Calculated properties

- rock-salt MgS (Fm-3m): DFT (r2SCAN) volume per atom 17.6 Å³ per atom; vs expt.: volume 17.61 Å³/atom (diffraction)
- In2BaTe2S2 (C2): r²SCAN+rVV10 volume per atom 33.4 Å³ per atom
- Zn2Au4Sc3 (Amm2): DFT (r2SCAN) volume per atom 18.4 Å³ per atom
- Ca7ZrB6O18 (R-3): DFT (r2SCAN) volume per atom 12.3 Å³ per atom
- D03 AlFe3: DFT (r2SCAN) volume per atom 12.1 Å³ per atom
- Sn4Mn (I4/mmm): r²SCAN+rVV10 volume per atom 25.1 Å³ per atom
- Ni3Sc2P4 (P-4m2): DFT (r2SCAN) volume per atom 13.9 Å³ per atom
- L12 TaCo3 (Pm-3m): DFT (r2SCAN) volume per atom 11.8 Å³ per atom; vs expt.: volume 12.36 Å³/atom (diffraction)
- BeY2CaO5 (Pna2_1): DFT (r2SCAN) volume per atom 11.2 Å³ per atom
- SnNiLi (P6_3/mmc): DFT (r2SCAN) volume per atom 15.2 Å³ per atom
- In2CuAsTe2 (I-4m2): r²SCAN+rVV10 volume per atom 29.3 Å³ per atom
- Mn2Pd3 (Cmcm): DFT (r2SCAN) volume per atom 14.8 Å³ per atom
- Bi2Pb4Te7 (R-3m): DFT (r2SCAN) volume per atom 35.5 Å³ per atom
- Bi2Ge3Se6 (R3m): optB86b-vdW volume per atom 25.6 Å³ per atom
- CoBaO2 (P3_121): r²SCAN+U volume per atom 16.8 Å³ per atom; vs expt.: volume 16.62 Å³/atom (diffraction)
- FeMg2BiO6 (R3): DFT (r2SCAN) volume per atom 11.2 Å³ per atom
- Al22Mg7O40 (Cm): DFT (r2SCAN) volume per atom 9.4 Å³ per atom
- BeCd3S4 (I-42m): r²SCAN+rVV10 volume per atom 21.8 Å³ per atom
- HfNiAl (P-62m): DFT (r2SCAN) volume per atom 15.4 Å³ per atom
- monoclinic Cr3Se4 (C2/m): r²SCAN+rVV10 volume per atom 19.7 Å³ per atom
- Ca2Cu2O5 (Pna21): r²SCAN+U+rVV10 volume per atom 12.6 Å³ per atom
- Bi4Au3La3 (I-43d): DFT (r2SCAN) volume per atom 28.1 Å³ per atom
- YMnGe (Pnma): DFT (r2SCAN) volume per atom 20.0 Å³ per atom; vs expt.: volume 19.69 Å³/atom (diffraction)
- NaSi2N3 (Cmc21): DFT (r2SCAN) volume per atom 10.5 Å³ per atom; vs expt.: volume 10.59 Å³/atom (293 K, diffraction)